{"compound": "trigonal Pb3HfTi2O9", "space_group": "P-3m1", "method": "mBJ", "hole mass (harmonic mean over directions) [m_e]": 0.585}
{"compound": "Ga6AlN7", "space_group": "C2/m", "method": "HSE06@PBE", "theoretical band gap [eV]": 1.82}
{"compound": "PtTe2", "space_group": "P-3m1", "method": "PBE+D3(BJ)", "bulk modulus [GPa]": 73}
{"compound": "trigonal Mo2Se3Te", "space_group": "P-3m1", "system": "P-3m1 order with 24% unlike pairs", "method": "PET-OMat-S+D3(BJ) (machine-learned potential)", "volume [Å³ per atom]": 20.8}
{"compound": "rhombohedral GaAl3O6", "space_group": "R-3", "method": "PW91", "theoretical smallest direct gap [eV]": 4.609, "measured": "GaAl3O6 (alloy, R-3c): band gap = 7.88 eV (film, XPS energy-loss onset)"}
{"compound": "monoclinic YLuTa2O8", "space_group": "P2", "system": "+3% uniaxial strain along [100]", "method": "DFT (PBE)", "lattice constant a [Å]": 5.253, "lattice constant b [Å]": 5.475, "lattice constant c [Å]": 5.254, "density [g/cm³]": 8.338, "mean distance to the nearest neighbour [Å]": 1.994, "shortest distance from O to its first shell of neighbours [Å]": 1.894}
{"compound": "SrCaTa2O6", "space_group": "I-42m", "system": "at 12 GPa", "method": "vdW-DF", "density of states within about 0.2 eV of the Fermi level [states/eV per atom]": 0.279}
{"compound": "MoReSe4", "system": "sheet", "method": "DFT (r2SCAN)", "theoretical band gap [eV]": 0.00}
{"compound": "cubic HfO2", "method": "MACE-MPA-0 (machine-learned potential)", "energy relative to the P21/c structure [meV/atom]": 72.88}
{"compound": "CdMg5Te6", "space_group": "C2", "system": "+1% uniaxial strain along [010]", "method": "HSE06@PBE", "theoretical band gap [eV]": 0.99}
{"compound": "tetragonal Hf2MoTiO8", "space_group": "P-4m2", "method": "DFT (PBEsol)", "remark": "doubtful", "largest spin moment on one atom [μB]": 1.601}
{"compound": "monoclinic Ni3Cu3Sn2", "space_group": "Pm", "method": "RPBE", "theoretical band gap [eV]": 0.00}